When cubic BiFeO3 is calculated with r2SCAN meta-GGA, the electronic density of states near the Fermi level (within about 0.2 eV) is 0.402 states/eV per atom, the spin polarisation of the electronic states near the Fermi level is -43.15 % and the highest spin moment of any atom is 3.366 μ_B. When BiFeO3 (R3c) is measured, the ordered moment is 3.8 μB (for Fe, approximate).
We ran r2SCAN meta-GGA on YBCO (YBa2Cu3O7) (+1.5% shear strain between [010] and [100]) and found that its electronic density of states near the Fermi level (within about 0.4 eV) is 0.246 states/eV per atom, its strain energy per atom is 0.891 meV atom⁻¹ and its shearing stress is 1.443 GPa.
We ran PBE+SOC on a freestanding sheet of ZrSnSe3Te (+3% biaxial strain in its plane) and found that its calculated band-gap energy is 0.00 eV.
When cubic Na3SbSe4 in I-43m is calculated with GGA-PBEsol, the ΔE_f is -0.70 eV per atom.
We ran r2SCAN meta-GGA on ZrRu6Si6 in P6/mmm and found that its ΔE_f is -0.44 eV per atom.
When ZnGeN2 in R-3m is calculated with PBE+D3, the calculated smallest direct gap is 1.024 eV. As measured, ZnGeN2 (Pna21) has a band gap of 3.3 eV (approximate value).
We ran r2SCAN meta-GGA on intermetallic Al2Pt in I4/mcm and found that its ΔE_f is -0.72 eV per atom. Experimentally, Al2Pt (Fm-3m) has a formation enthalpy of -252 kJ/mol (quoted from the de Boer and Pretorius compilations).
We ran r2SCAN+rVV10 on trigonal Se (-1.5% uniaxial strain along [11-20]) (remark: doubtful: it relaxed to a cell whose proportions differ from the given one's by over 8%) and found that its lowest zone-center optical phonon frequency (negative if imaginary) is 110.0 1/cm.